First-principles data

- Mo2W2SeS7 (space group Cm): PBE+D3(BJ) unit-cell edge length a 24.99 Å, lattice parameter b 3.166 Å, lattice constant c 5.481 Å
- (001)-oriented pyrite-type rhodium diselenide surface, 12.2 Å film: DFT (PBE) specific surface energy 0.37 J m-2
- SnCaSr5GeO2 (space group Amm2): HSEsol (remark: doubtful: it includes the strain energy of another functional's geometry) energy relative to the composition-weighted average of Sr6SnGeO2 and Ca6SnGeO2 in their P4/mmm forms 5.838 meV/atom
- Al2InYGa2N6 (space group Cm): DFT (PBEsol) avg. distance from In to its 6 NNs 2.270 Å, avg. distance from Y to its 6 NNs 2.309 Å
- yttrium orthoniobate (space group P2/c), neutral Y antisite on the Nb site (Y_Nb), 24-atom cell: DFT (PBEsol) calculated largest gap near EF 3.406 eV, calculated energy of the lowest unoccupied state relative to the highest occupied state 0.017 eV; vs experimental value: undoped YNbO4 (C2/c): band gap = 4.4 eV (transmittance)
- (010)-oriented PdPtSe4 surface (space group P21/c), 5.9 Å film: DFT (PBEsol) nearest-neighbor distance averaged over all atoms 2.374 Å, distance between the top and bottom atomic planes of the slab 4.651 Å, separation of the closest pair of atoms 2.369 Å
- (001)-oriented Fe4B3 surface (space group C2/c), 3.7 Å film: r2SCAN meta-GGA electronic DOS in a window of about ±0.2 eV centered on the Fermi energy 0.383 states/eV per atom, spin polarization around the Fermi energy -20.60 %, largest atomic spin magnetic moment 2.792 μ_B
- In2AsSb (space group P4mm), Se-for-As substitution (Se_As) (site 1 of 4), 1 in 8: DFT (PBE) unit-cell edge length a 5.853 Å, lattice constant c 12.88 Å, average distance from the dopant atom to the nearest neighboring atom 2.423 Å, change in cell volume per atom 1.821 %
- GaAl3In2Y2O12 (space group R3): DFT (PBEsol) calculated density 5.642 g cm⁻³, nearest-neighbor distance averaged over all atoms 1.987 Å, unit-cell edge length a 5.293 Å, lattice constant c 27.30 Å, avg. distance from Ga to its 6 NNs 2.037 Å, avg. distance from Al to its 6 NNs 1.960 Å
- rhombohedral BaTiO3 (space group R3m), N substituting for O, 1 in 21: SevenNet-l3i5+D3(BJ) (machine-learned potential) substitution energy E_sub 4.88 eV
- (100)-oriented CuNiCo surface (space group I4mm), 4.9 Å film: MACE-MPA-0 (machine-learned potential) specific surface energy 2.04 J m-2
- Sn4TeS3Se4 (space group P3m1), freestanding sheet, 1 layer: optB86b-vdW ionisation energy 6.10 eV
- NiPd5 (space group P-3m1), Au-for-Pd substitution (Au_Pd) (site 1 of 3), 1 in 20: r2SCAN meta-GGA electronic DOS in a window of about ±0.4 eV centered on the Fermi energy 0.981 states/eV per atom, spin polarization around the Fermi energy -40.31 %, largest atomic spin magnetic moment 1.163 μ_B
- (110)-oriented zinc blende cadmium monosulfide surface, 8.2 Å film: DFT (PBEsol) specific surface energy 0.43 J m-2
- Mo4S3Se3Te2 (space group Pm), neutral Te antisite on the Se site (Te_Se) (site 3 of 3), 24-atom cell, from the pure elements: MACE-MPA-0+D3(BJ) (machine-learned potential) E_f 0.72 eV
- HfSnO4 (space group Cmmm), (100) surface, 6.8 Å film: r2SCAN meta-GGA specific surface energy 1.03 J m-2
- FeTiI6 (space group R3): DFT-LDA largest atomic spin magnetic moment 3.334 μ_B
- BiSbSeTe2 (space group R3m), sheet, 3 layers: PBE+D3(BJ) (remark: doubtful) electron affinity (EA) 4.47 eV
- GeO2, (001) film, about 7 Å thick, with Si for the outermost Ge: DFT (PBE) calculated smallest valence-to-conduction band gap at the same k-point 0.626 eV
- Fe2Mn (space group P-3m1), (0001) surface, 17.9 Å film: MACE-MPA-0 (machine-learned potential) (remark: not the ground state) specific surface energy 2.82 J m-2
- Pt3HfS3Se5 (space group Pm): r2SCAN+D3(BJ) unit-cell edge length a 5.707 Å, lattice parameter b 3.659 Å, lattice constant c 12.37 Å, calculated density 8.067 g cm⁻³, nearest-neighbor distance averaged over all atoms 2.460 Å, conventional unit-cell parameter β 91.41 degrees
- Al4GaIn2PAs6 (space group Cm): MACE-MPA-0 (machine-learned potential) compression modulus 71 GPa
- (100)-oriented InSc2YN4 surface (space group I-4m2), 9.3 Å film: DFT-LDA ionisation energy 3.81 eV
- TiSi3C4 (space group P3m1), P-for-C substitution (P_C) (site 4 of 4), 1 in 16: HSE03 calculated largest gap near EF 1.435 eV, calculated energy of the lowest unoccupied state relative to the highest occupied state 0.000 eV
- In2ScY3N6 (space group Pmmm): WC calculated band gap Eg 0.38 eV
- PtSnZr2S8 (space group C2/m), freestanding sheet, 2 layers: r2SCAN+D3(BJ) cleavage energy Ecl 0.32 J m-2
- (001)-oriented alpha-cristobalite silicon(IV) oxide surface (space group P41212), 5.3 Å film: HSE06@PBE electron affinity (EA) 3.93 eV; vs experimental value: SiO2 (phase not stated): electron affinity = 0.9 eV
- Ti3CN2 (space group Cmmm), (010) surface, 12.7 Å film: r2SCAN meta-GGA electronic DOS in a window of about ±0.2 eV centered on the Fermi energy 0.354 states/eV per atom
- (100)-oriented NiCoFe2 surface (space group I4/mmm), 7.3 Å film: DFT (PBE) net magnetic moment μ 2.01 Bohr magnetons per atom
- Al2Zn3S6 (space group R3), Ga-for-Zn substitution (Ga_Zn), 1 in 9: r2SCAN+rVV10 (remark: doubtful: it includes the strain energy of another functional's geometry) substitution energy E_sub 1.82 eV
- FeSi-type RuSi (space group P213), (001) surface, 9.4 Å film: RPBE (remark: doubtful: it includes the strain energy of another functional's geometry) specific surface energy 1.89 J m-2
- Mn2SiS4 olivine, Sb-for-Si substitution (Sb_Si), 1 in 4: LAK (remark: not the ground state) calculated largest gap near EF 0.833 eV, calculated energy of the lowest unoccupied state relative to the highest occupied state 0.833 eV